Simulation summary

PET-OMAD-S (machine-learned potential) run on AlYB2N4 (R3m, no. 160) finished: formation energy = -0.74 eV/atom
DFT (LDA) run on BaSrIrO4 (I4mm) finished: density of states within about 0.2 eV of the Fermi level = 0.572 states/eV per atom
DFT (PBE) run on Sn2ZnCaLi4 (R-3m, no. 166) finished: density = 3.874 g/cm³, mean distance to the nearest neighbour = 2.779 Å, lattice constant a = 4.762 Å, lattice constant c = 24.27 Å, mean distance from the Zn site to its 8 nearest neighbours = 2.803 Å
DFT (PBE) run on ordered Ga0.5Al0.5As (P3m1, no. 156) finished: calculated smallest direct gap = 0.550 eV
r2SCAN+SOC run on HfZrSnSe6, sheet finished: calculated band gap = 0.33 eV
hybrid DFT (HSE06) run on GeSSe, sheet (remark: doubtful: the step to a band edge, which was taken from another method's bands, may not hold here) finished: electron affinity = 5.65 eV
DFT (PBEsol) run on HfSiC2 (P63mc) finished: electron effective mass = 0.31 m_e
DFT (PBE) run on Zr2PbBaO6 (Pmm2, no. 25), +1.5% biaxial strain parallel to (010) finished: energy relative to the unstrained cell = 4.557 meV/atom, mean in-plane stress, positive in tension = 3.217 GPa
RPBE run on Ga3AlSb4 (R3m) finished: calculated band gap = 0.00 eV
CHGNet 0.3.0 (machine-learned potential) run on tetragonal perovskite strontium zirconate finished: volume = 14.4 Å³/atom [lab value: SrZrO3 (Pnma): volume = 13.79 Å³/atom (diffraction)]
HSEsol run on ordered SnS1.25Te0.25Se0.5 (Cm, no. 8) finished: calculated smallest direct gap = 0.684 eV
rev-vdW-DF2 run on PtBrCl (Cc, no. 9), (010) plane strained biaxially by +1.5%, remaining dimensions unchanged finished: calculated smallest direct gap = 1.118 eV
DFT (PBEsol) run on pyrochlore lanthanum zirconate finished: lattice constant a = 10.74 Å, density = 6.134 g/cm³, mean distance to the nearest neighbour = 2.159 Å [lab value: a = 10.786 Å (pyrochlore, single crystal, X-ray diffraction), density = 6 g/cm³ (pyrochlore, theoretical density from XRD lattice parameter, X-ray diffraction)]
AM05 run on B2 TiCu (Pm-3m), started as P4/mmm finished: spin polarisation near the Fermi level = -3.34 %, largest spin moment on one atom = 0.539 μB
DFT (PBEsol) run on tolbachite (copper(II) chloride) finished: largest spin moment on one atom = 0.493 μB [lab value: ordered moment = 0.5 μB (for Cu, at 2 K, by neutron diffraction, on a powder)]
DFT (PBE) run on SnCO4 (I-4), +1.2% biaxial strain in the (001) plane finished: energy relative to the unstrained cell = 0.363 meV/atom, mean in-plane stress, positive in tension = 0.476 GPa
PET-OMat-S (machine-learned potential) run on GaLi5N2Te (P4/mmm, no. 123) finished: formation energy = -0.50 eV/atom
DFT (PBE) run on ordered Cd0.5Hg0.5Te (P-4m2, no. 115), +2% biaxial strain parallel to (100) finished: volume = 38.0 Å³/atom
DFT (PBEsol) run on rock-salt calcium oxide finished: volume = 13.7 Å³/atom [lab value: volume = 13.95 Å³/atom (298 K, diffraction)]
DFT (PBE) run on ordered Mg0.5Zn0.5Sc2O4 (F-43m, no. 216) finished: calculated smallest direct gap = 3.510 eV
WC run on NbScSr2O6 (I4/mmm, no. 139) (remark: doubtful) finished: hole mass (harmonic mean over directions) = 1.228 m_e
DFT (r2SCAN) run on PbPd2O3 (Cmmm), at 4 GPa finished: calculated band gap = 0.00 eV
DFT (PBEsol) run on ordered Mg0.75Hg0.25S0.75Se0.25 (Pm, no. 6) finished: electron effective mass = 0.18 m_e
DFT (PBEsol) run on Cu4LiPSb2 (P4/mmm, no. 123), constrained to the LiCu4PAs2 lattice (remark: doubtful) finished: density of states within about 0.2 eV of the Fermi level = 0.375 states/eV per atom
PET-OMAD-S (machine-learned potential) run on Al2InYN4 (C2/m, no. 12) (remark: without LO-TO splitting) finished: highest zone-center phonon = 644 cm-1
DFT (r2SCAN) run on fluorite cadmium fluoride finished: energy relative to the P6222 structure = -355.1 meV/atom
hybrid DFT (HSE06) run on PTeSbSe2, sheet, on the lattice of PTeAsSe2 (remark: doubtful) finished: ionization potential = 4.87 eV
DFT (PBEsol) run on Ga2ScLaO6 (P4/mmm, no. 123) finished: formation energy = -2.38 eV/atom
DFT (LDA) run on ZnSnCd2O4 (Amm2, no. 38), P = 6 GPa (remark: doubtful: it relaxed to a cell whose proportions differ from the given one's by over 8%) finished: calculated band gap = 0.00 eV
PW91 run on K10N3I (P-6m2, no. 187) finished: formation energy = -0.01 eV/atom
DFT (PBE) run on iron (I4/mmm, no. 139), +4.5% shear, axes [100] and [001] finished: density of states within about 0.4 eV of the Fermi level = 1.290 states/eV per atom, largest spin moment on one atom = 1.587 μB, energy relative to the unstrained cell = 10.97 meV/atom, shear stress = 7.354 GPa [lab value: unstrained Fe (fcc, Fm-3m): ordered moment = 0.7 μB (for Fe, metastable fcc phase)]
SevenNet-0 (machine-learned potential) run on RuZrSr2O6 (I4/m, no. 87) (remark: without LO-TO splitting) finished: highest zone-center phonon = 748 cm-1